We ran HSEsol on Sn2TiO4 (space group P42/mbc) and found that its calculated VBM–CBM gap is 1.89 eV. As measured, Sn2TiO4 (P42/mbc) has a band gap of 1.5 eV (powder, surface photovoltage spectroscopy).

We ran r2SCAN meta-GGA on Au5Cu7 (space group C2/m) and found that its rigidity modulus is 36 GPa and its Young's modulus E is 100 GPa.

We ran r2SCAN meta-GGA on V5B6 (space group Cmmm) and found that its elongation ratio of the Wulff shape is 1.08, its flatness of the minimum-surface-energy crystal shape is 1.03, its surface energy weighted by Wulff facet area fractions is 3.42 J/m2, its E_form (5 nm NP) is -0.650 eV/atom and its equilibrium crystal shape (ECS) sphericity Ψ is 0.92.

We ran r2SCAN meta-GGA on HgGa4Sb4Te (space group R3m) and found that its calculated density is 6.05 g/cm3, its energy relative to competing phases is 8 meV per atom and its E_coh is 2.65 eV/atom.

When a (211)-oriented GaCe3C surface (space group Pm-3m) is calculated with r2SCAN meta-GGA (remark: perhaps lowered by a distortion), the surface energy per unit area is 1.08 J/m2.

We ran r²SCAN+rVV10 on a (102)-oriented ordered In0.75Ga0.25Sb surface (space group I-42m) and found that its IP is 4.73 eV.

When CaRhAu (space group Imma) is calculated with r2SCAN meta-GGA, the magnetization M is 0.00 μB per atom.

We ran HSE06 hybrid DFT on a neutral S vacancy in MgHgS2 (space group I-42d) and found that its ΔM_tot per vacancy is 0.00 Bohr magnetons.